crystal  symmetry  case  method  remark  result  expt.
trigonal SnBi4Te7  P-3m1  (0001) biaxial strain, ε = +1.5%  GFN1-xTB (tight binding)  -  energy relative to the unstrained cell 2.185 meV/atom; mean in-plane stress, positive in tension 0.774 GPa  -
Ba2SrIrO6  Fm-3m  -  LDA  not the ground state; doubtful  formation energy -2.61 eV per atom  -
VHfS2Se2  P-3m1  -  LDA  -  density of states within about 0.2 eV of the Fermi level 0.411 states/eV per atom; spin polarisation near the Fermi level 58.18 %; largest spin moment on one atom 1.066 μB  -
Cd2Zn3S3Se2  R3m  +1.6% biaxial strain in the (0001) plane  Stillinger-Weber (force field)  -  energy relative to the unstrained cell 5.088 meV/atom; mean in-plane stress, positive in tension 2.198 GPa  -
cubic PbGe  F-43m  external pressure of 4 GPa  PBE  -  computed band gap 0.00 eV  -
monoclinic Li4Mn5Sb3O16  Cm  -  PBE+U  -  volume 11.7 Å³ per atom  -
laffittite (AgHgAsS3)  -  (001) biaxial strain, ε = -3%  r²SCAN  -  lattice constant a 6.497 Å; lattice constant b 11.00 Å; lattice constant c 8.021 Å; density 5.988 g/cm³; mean distance to the nearest neighbour 2.326 Å; shortest distance from S to its first shell of neighbours 2.248 Å  AgHgAsS3 (Cc): a = 6.643, c = 7.732 Å (X-ray diffraction, on the paper's own axes); unstrained AgHgAsS3 (laffittite, Cc): density 6.15 g/cm³ (calculated from lattice parameters, X-ray)
tetragonal LaBiAl2O6  I-42m  external pressure of 1.5 GPa  HSE06+D3(BJ)  -  computed band gap 3.73 eV  -
tetragonal ZrMoN2  P4/mmm  using the ZrHfN2 cell parameters  MACE-MPA-0 (machine-learned potential)  -  shear modulus (Hill average) 82.61 GPa; Young's modulus (Hill average) 217.6 GPa; elastic constant C11 293.5 GPa; elastic constant C12 187.9 GPa; elastic constant C13 103.5 GPa; elastic constant C33 410.1 GPa  -
tetragonal YLi2B2C  I4/mmm  -  PET-OMat-S (machine-learned potential)  -  volume 12.8 Å³ per atom  -
tetragonal Na4BaS2Br2  P4/mmm  using the Na4BaS2I2 cell parameters  PBEsol  -  mean electronic relative permittivity 3.193; long-wavelength refractive index (mean over directions) 1.787  -
hexagonal boron nitride  -  -  LDA  -  computed band gap 3.32 eV  band gap 5.96 eV (hexagonal)
tetragonal In2NP  P-4m2  -  MACE-MPA-0 (machine-learned potential)  -  bulk modulus 77 GPa  -
monoclinic Sb2VMoO8  Pc  -  r²SCAN  -  largest spin moment on one atom 1.680 μB  -
trigonal ordered Zn0.875Hg0.125S  P3m1  -  GLLB-SC  -  hole mass (harmonic mean over directions) 0.459 m_e  -
tetragonal Rb2Ge2H5Br  P4/mmm  -  PET-MAD-S 1.6 (machine-learned potential)  -  formation energy -0.04 eV per atom  -
Sr2MgWO6  I4/m  -1.2% biaxial strain in the (001) plane  PBE  -  lattice constant a 5.559 Å; lattice constant c 8.131 Å; density 6.335 g/cm³; mean distance to the nearest neighbour 2.083 Å; shortest distance from W to its first shell of neighbours 1.930 Å; longest distance from W to its first shell of neighbours 1.950 Å  unstrained Sr2MgWO6 (tetragonal perovskite, I4/m): a = 5.588 Å (298 K)
GeSi2O6  C222  -1% uniaxial strain along [100]  MACE-MPA-0 (machine-learned potential)  -  energy relative to the unstrained cell 0.584 meV/atom; uniaxial stress, positive in tension -1.249 GPa  -
D022 titanium trialuminide  -  -  PBEsol  -  formation energy -0.41 eV per atom  formation enthalpy -146.44 kJ/mol (298 K)
trigonal gallium antimonate  P3_121  -  SevenNet-0 (machine-learned potential)  without LO-TO splitting  highest zone-center phonon 803 cm⁻¹  -
trigonal Al3PAs2  P3m1  external pressure of 4 GPa  PBE+D3(BJ)  -  computed smallest direct gap 2.366 eV  -
tetragonal zirconium dioxide  -  (110) biaxial strain, ε = -1.5%  B3LYP  -  computed smallest direct gap 6.000 eV  ZrO2 (tetragonal, P42/nmc): smallest direct gap 5.87 eV (film, nanostructure, 5 nm layers in Al2O3 nanolaminate, Al2O3 absorption subtracted, optical transmission and reflection)
beta-yttrium pyrosilicate  C2/m  under uniaxial strain of +1% in the [010] direction  PBE  -  lowest optical phonon at the zone centre (negative if imaginary) 109.1 cm⁻¹  -
ferroelectric LN  R3c  (11-20) biaxial strain, ε = +1.5%  PBEsol  -  computed band gap 3.37 eV  unstrained LiNbO3 (ferroelectric, congruent, R3c): optical gap 3.94 eV (UV-VIS absorption)